Task: estimate the r2SCAN's harmonic phonons, and in part a learned potential's expansion of a structure that it relaxed and DFT didn't result for chalcopyrite magnesium silicon phosphide.
Answer: ΔE$_{g}$(ZPR) with r²SCAN phonons -79 meV, vibrational correction to the static bandgap at 300 K from r2SCAN lattice dynamics -139 meV and temperature derivative of the energy gap at T ≈ 300 K, with r²SCAN phonons -0.315 meV/K

Experimentally, LaPdBi (F-43m) has a band gap of 0.05 eV (polycrystal, thermal activation of resistivity above room temperature).
Q: What does r2SCANh give for LaPdBi (#216)?
A: The computed energy gap is 0.65 eV.

Q: What does PBEsol+DMFT at 600 K with a fixed double counting, paramagnetic give for CoNi$_{6}$Al (#123)?
A: The DMFT spectral gap in the paramagnetic state is 0.0 eV, the DMFT quasiparticle mass enhancement m*/m$_{b}$ is 2.37, the γ per formula unit (DMFT) is 111.3 mJ/(mol K²), the maximum DMFT instantaneous local moment √⟨m_z²⟩ is 1.76 Bohr magnetons and the maximum single-axis long-lived local moment of the paramagnetic phase from DMFT is 1.31 Bohr magnetons.

Q: What does r2SCAN meta-GGA give for the (210) face of dicobalt silicide (Co$_{2}$Si) (#62)?
A: The surface energy per unit area is 2.13 J/m².